{"formula": "zincblende aluminum phosphide", "sg": "F4̄3m, No. 216", "case": "-2.4% biaxial strain in the (111) plane", "xc": "GGA-PBEsol", "volume [A^3/atom]": 19.7}
{"formula": "intermetallic SrCu₂Zn", "sg": "R3̄m, No. 166", "xc": "GGA-PBEsol", "electronic density of states near the Fermi level (within about 0.2 eV) [states/eV per atom]": 0.445, "mean Fermi speed [10⁵ m/s]": 7.119, "Hill-averaged shear modulus G_H [GPa]": 25.42, "Young's modulus E in the Hill approximation [GPa]": 66.38, "C11 [GPa]": 131.5, "C12 [GPa]": 57.06}
{"formula": "Ta₄NbCN₄", "sg": "P3m1, No. 156", "xc": "MACE-MPA-0 (machine-learned potential)", "E_f [eV/atom]": -0.89}
{"formula": "lithium rhodium sulfide LiRhS₂", "sg": "P3̄m1, No. 164", "xc": "PBEsol+DMFT", "calculated bandgap energy [eV]": 1.16}
{"formula": "intermetallic AgCu₂Al", "sg": "I4̄m2, No. 119", "xc": "LDA", "volume [A^3/atom]": 13.0}
{"formula": "Cu₂CdSiSe₄", "sg": "I4̄2m, No. 121", "xc": "HSE12", "calculated bandgap energy [eV]": 1.88}
{"formula": "cubic barium disilicide", "case": "+1% uniaxial strain along [001]", "xc": "evGW0@r2SCAN", "remark": "doubtful", "calculated lowest direct band-gap energy E_dir [eV]": 0.316, "observed": "BaSi2 (Pnma): smallest direct gap 1.39 eV (film, 500 nm, 295 K, direct absorption edge from photocurrent spectrum)"}
{"formula": "2H beta-gallium selenide", "case": "at 2 GPa", "xc": "r2SCAN+D3(BJ)", "change in cell volume [%]": -5.234}
{"formula": "CsBrF₂", "sg": "R3̄m, No. 166", "xc": "HSE", "calculated lowest direct band-gap energy E_dir [eV]": 4.996}
{"formula": "Pd₃PtNi₄Ge₂Si₂", "sg": "I4mm, No. 107", "xc": "GGA-PBEsol", "bulk modulus B [GPa]": 203}
{"formula": "calcium magnesium cadmium oxide Ca₂MgCdO₄", "sg": "Cmmm, No. 65", "xc": "r2SCAN+D3(BJ)-ATM", "volume [A^3/atom]": 12.4}
{"formula": "Sn₆SiO₈", "sg": "F4̄3m, No. 216", "case": "at 2.5 GPa", "xc": "MACE-MPA-0 (machine-learned potential)", "volume [A^3/atom]": 17.5, "observed": "Sn6SiO8 (P63mc) at ambient pressure: volume 18.77 Å³/atom (diffraction)"}